Within DFT (PBEsol), an antimony atom occupying a zirconium lattice site in zirconium silicate (Imm2, no. 44) (12.5% Sb-doped, at a (110) biaxial strain of -1.5% (ordered structure's axes)) is found to have a lattice parameter a of 5.742 Å, a lattice parameter b of 5.897 Å, a c-axis lattice parameter of 8.120 Å, a mean distance between the dopant and its 4 nearest neighbours of 1.978 Å and a volume change per atom of -0.823 %.

Within r2SCAN meta-GGA, the (001) surface of pyrite-type PtSb2 (Pa-3) (9.8 Å film) is found to have a computed band gap of 0.00 eV. When bulk PtSb2 (Pa-3) is measured, the band gap is 0.11 eV (10 K).

Within revTPSS, ordered Ta0.5Nb0.5Ru (P4/mmm, no. 123) (-0.8% biaxial strain in the (001) plane) is found to have a density of electronic states g(E) within roughly 0.4 eV on either side of the Fermi level of 0.807 states/eV per atom.

Within RPBE, K2ReI4Cl2 (I4/mmm, no. 139) (remark: doubtful: it includes the strain energy of another functional's geometry) is found to have an energy of mixing ΔE_mix (reference states: K2ReI6 and K2ReCl6, both in space group Fm-3m) of 10.33 meV atom⁻¹.

A 2D sheet of aluminum vanadium selenide (AlVSe4) (P2/m, no. 10) (layer number N = 1) was studied in optB86b-vdW, where its work function φ equals 5.68 eV.

Within r2SCAN meta-GGA, the (100) surface of HfNb3N4 (Imm2) (6.0 Å film) is found to have a density of electronic states g(E) within roughly 0.2 eV on either side of the Fermi level of 0.487 states/eV per atom.

Within r2SCAN meta-GGA, the (010) face of PtNiGeSi (Pmn21, no. 31) (10.8 Å thick) is found to have a DOS at E_F of 0.325 states/eV per atom.

ordered Mg0.75Zn0.25GeO3 (C2, no. 5) was studied in HSE06@PBE, where its computed band gap equals 4.28 eV.

Within DFT (PBE), a neutral Ge-on-Si antisite (site 5 of 12) in SnGe3Si12 (P1) (32-atom cell, from the pure elements) (remark: doubtful: it includes the strain energy of another functional's geometry) is found to have an E_f of 0.03 eV.

Within DFT (PBEsol), the (101) surface of rutile GeO2 (P42/mnm) (4.8 Å film) is found to have an E_vac − E_CBM of 5.47 eV.

Within DFT (PBE), TiTaSiGe (Pmm2, no. 25) is found to have a K_0 of 151 GPa.

Within HSE06@PBE, the (110) surface of AlN (F-43m) (6.2 Å film) is found to have a computed direct band gap of 4.000 eV. In experiments on AlN (F-43m), the smallest direct gap is 5.93 eV (film, spectroscopic ellipsometry).

A neutral native nitrogen interstitial in TiNb2CN2 (I4mm, no. 107) (30-atom host supercell, chemical potentials taken from the elemental phases) was studied in DFT (PBE), where its E_f equals 3.62 eV.

Within optB86b-vdW, the (110) face of LiAsSe2 (C2/m, no. 12) (10.9 Å thick) is found to have an E_vac − E_CBM of 4.69 eV.

Ag substituting for Ca in anhydrite (CaSO4) (Cmcm) (1 in 8) was studied in r2SCAN meta-GGA, where its computed widest DOS gap near the Fermi level E_F equals 5.615 eV and its computed HOMO-LUMO energy gap ΔE_HL equals 0.525 eV.

Within r2SCAN meta-GGA, the (111) surface of α-Sn (Fd-3m) (11.3 Å film, hydrogen-capped) is found to have a γ (relative to bulk and molecular H2) of 0.407 J m⁻².